crystal, symmetry, case, functional, remark, result, measured
Ni6YKO8, R-3, -, PBE+U, -, cell parameter a 8.147 Å; lattice constant c 9.838 Å, -
CuBSSe, Cc, at a pressure of 8 GPa, HSE06, -, V/N 14.5 A^3/atom, -
Mn3Si, Pm-3n, -, MACE-MPA-0 (machine-learned potential), -, lowest optical phonon frequency at Γ (imaginary shown as negative) 102.2 cm-1, -
Ni5Au6, Immm, -, r2SCAN, -, ΔHf 0.14 eV per atom, -
Ni2PdPt2Fe5, P4/mmm, -, MACE-MPA-0 (machine-learned potential), without LO-TO splitting, highest-frequency Γ mode without LO–TO splitting 240 cm-1, -
BiTe2Cl4, P-1, -, r2SCAN+D3(BJ), -, V/N 32.5 A^3/atom, -
Ag5Pd4, C2/m, -, PBEsol, -, ΔHf -0.04 eV per atom, -
RhRuSr8O12, R-3, -, r2SCAN, -, crystal density 5.570 g/cm3; mean NN distance 2.226 Å; cell parameter a 9.743 Å; lattice constant c 11.93 Å; average distance from the Rh site to its 6 nearest neighbors 2.111 Å, -
Sc4SbTe4, C2/m, uniaxially strained by +2% along [001], r2SCAN, -, V/N 28.3 A^3/atom, -
Ti3ZnLi2O8, P2_13, -, PBEsol, -, static relative permittivity 30.5, "Ti3ZnLi2O8 (alloy, P4332): static permittivity 26.8 (Hakki-Coleman microwave resonator)"
rhombohedral WS2, -, uniaxially strained by +1.5% along [1-100], M06-2X, -, calculated VBM–CBM gap 3.62 eV, "unstrained WS2 (3R, R3m): optical gap 2.07 eV"
In5Fe, I4/mcm, -, PBEsol, -, ΔHf 0.10 eV per atom, -
C10H14O4Pt, P-1, -0.8% (001) biaxial strain, r2SCAN+D3(BJ), doubtful, directional harmonic mean hole mass ⟨1/mh*⟩⁻¹ 2.239 m₀, -
NiCoFe2, P4/mmm, -4.5% (110) biaxial strain, LDA (VWN), -, density of states N(E) averaged over approximately EF ± 0.2 eV 1.134 states/eV per atom; Fermi-surface average of vF 2.436 10⁵ m/s; degree of spin polarisation around EF -59.04 %; largest on-site spin moment 2.506 μB, -
Ga7N2P3As2, R3m, -, HLE16, -, calculated VBM–CBM gap 0.00 eV, -
Hf3Br2Cl4, P3m1, -1.5% biaxial strain in the (0001) plane, r2SCAN+D3(BJ), -, V/N 21.6 A^3/atom, -
CuRh8, I4/mmm, -, AM05, doubtful: it includes the strain energy of another functional's geometry, ΔHf 0.07 eV per atom, -
InCdN, P4/nmm, -, revTPSS, -, density of states N(E) averaged over approximately EF ± 0.2 eV 0.152 states/eV per atom, -
CrCs2ClBr5, I4mm, +2.4% (001) biaxial strain, LAK, -, net magnetic moment μ 0.22 Bohr magnetons per atom, -
LiHS, Pmc2_1, -, GLLB-SC, -, directional harmonic mean hole mass ⟨1/mh*⟩⁻¹ 1.102 m₀, -
SnSc2ZnN4, Pm, -, LDA, -, calculated VBM–CBM gap 0.81 eV, -
ScZn2LiO4, I-42m, -, MACE-MPA-0 (machine-learned potential), -, compression modulus 101 GPa, -
RaBi2O6, P-31m, on the lattice of RaSb2O6, HSE06, -, conduction-band effective mass 0.40 m₀, -
SnZrScN, P-6m2, -, PBEsol, -, ΔHf -1.38 eV per atom, -